DFT results

PdAuSn₂ (P3̄m1, no. 164), (112̄0) face, 6.2 Å thick layer by DFT-PBEsol (remark: doubtful) → electronic density of states near the Fermi level (within about 0.2 eV) 0.444 states/eV per atom
ZnGeN₂ (R3m, no. 160), (112̄0) face, 8.0 Å thick layer by DFT-PBEsol → ionisation energy 5.52 eV
hexagonal GaP, (112̄0) face, 7.8 Å thick layer by PET-MAD-S 1.6 (machine-learned potential) → E_surf 0.79 J/m²; vs experiment: GaP (zinc-blende, F-43m): surface energy 1.9 J/m² ((110) face)
LaLuO₃ (P2₁/m, no. 11) by DFT-PBEsol → E_form -3.53 eV per atom
Fe (Fm3̄m, no. 225), (001) face, 8.5 Å thick layer by DFT-PBE (remark: doubtful) → calculated electronic band gap 0.00 eV; vs experiment: bulk Fe (Im-3m): band gap 0 eV (a metal, no gap)
HfSnS4 (Pc) by DFT-PBEsol → E_form -0.90 eV per atom
ordered Sn₀.₁Ge₀.₁Si₀.₈ (R3m, no. 160), neutral Si-site vacancy (V_Si) (site 8 of 8), relative to the pure elements, supercell of 30 atoms by PET-MAD-S 1.6 (machine-learned potential) → formation energy 3.28 eV
GaS, Sn-for-Ga substitution (Sn_Ga) in a sheet, site fraction 1/18 by DFT-PBE (remark: doubtful: the moment doesn't fit the electron count, so bands are partly filled on this k-mesh) → M_tot per cell 0.500 Bohr magnetons, largest atomic spin magnetic moment 0.064 Bohr magnetons
Ca₂Y₂CAs₂ (P6̄m2, no. 187), neutral Ca antisite on the Y site (Ca_Y) (3-fold site), relative to the pure elements, supercell of 28 atoms by PET-MAD-S 1.6 (machine-learned potential) → formation energy 1.28 eV
GeSi₂N₄ (R3m, no. 160), C-for-N substitution (C_N) (site 4 of 4), site fraction 1/16 by DFT (r2SCAN) → cell parameter a 5.581 angstrom, cell parameter along the c axis 13.84 angstrom, average nearest-neighbor distance at the 4-coordinate dopant site 1.932 angstrom, relative change in volume per atom 1.133 %
C49 HfSi₂ (Cmcm, no. 63) by DFT-PBEsol → cell parameter a 3.659 angstrom, cell length b 14.39 angstrom, cell parameter along the c axis 3.643 angstrom, theoretical density 8.125 g/cm^3, average nearest-neighbor distance 2.558 angstrom, minimum distance between any two atoms 2.414 angstrom; vs experiment: a = 3.677, b = 14.55, c = 3.649 Å (X-ray diffraction, on the paper's own axes), density 8030 kg/m³, or 8.03 g/cm³ (C49)
HfMoSi (Pnma, no. 62), (010) face, 6.9 Å thick layer by DFT-PBE → E_vac − EF 3.98 eV
Al3GaTe3Se (Immm) by DFT (r2SCAN) → electronic density of states near the Fermi level (within about 0.4 eV) 0.354 states/eV per atom
Ti3Co3Ge2Si (P3), neutral Co-on-Ge antisite (next to 3 Co and 6 Ti), 27-atom cell by r2SCAN+rVV10 (remark: doubtful: the average over energy may be far from the value at the Fermi level itself, and can even change the other way) → electronic density of states near the Fermi level (within about 0.4 eV) 0.710 states/eV per atom
3C-SiC (F4̄3m, no. 216), Ga-for-Si substitution (Ga_Si), site fraction 1/16 by DFT-PBE → energy of substitution 2.54 eV
FeMoSi₂ (P2₁, no. 4) by PET-OMat-S (machine-learned potential) → GH 94.14 GPa, polycrystalline Young's modulus (Hill) 242.6 GPa
BaZnAsF (P4/nmm), (100) surface, 4.2 Å film by DFT (LDA) → EA 3.18 eV
YNi₂Si₂ (I4/mmm, no. 139), Ag-for-Ni substitution (Ag_Ni), site fraction 1/10 by DFT-PBE → energy of substitution 1.49 eV
InGaAl2P4 (Cm) by HSE06@PBE → calculated electronic band gap 2.16 eV
cubic CaTiO₃, neutral O-site vacancy (V_O), 40-atom supercell by DFT-PBEsol → average outward breathing displacement of the defect's nearest neighbours 0.054 angstrom, largest displacement of a host atom 0.185 angstrom
ordered In₀.₈Al₀.₂Sb (Imm2, no. 44), (100) face, 9.1 Å thick layer by DFT-PBEsol → EA 3.93 eV
W₂MoGe₂Si₄ (Fmm2, no. 42), Ti-for-W substitution (Ti_W) (next to 2 Ge and 8 Si), site fraction 1/6 by DFT (r2SCAN) → energy of substitution -0.45 eV
Mo₂SSeTe₂ (P3m1, no. 156), Sb-for-Mo substitution (Sb_Mo) (next to 6 Te), site fraction 1/8 by vdW-DF-C09 (remark: doubtful: it includes the strain energy of another functional's geometry) → energy of substitution 2.98 eV
Ag2Cu2Al (I4mm), (110) surface, 8.4 Å film by DFT-PBEsol → electronic density of states near the Fermi level (within about 0.2 eV) 0.377 states/eV per atom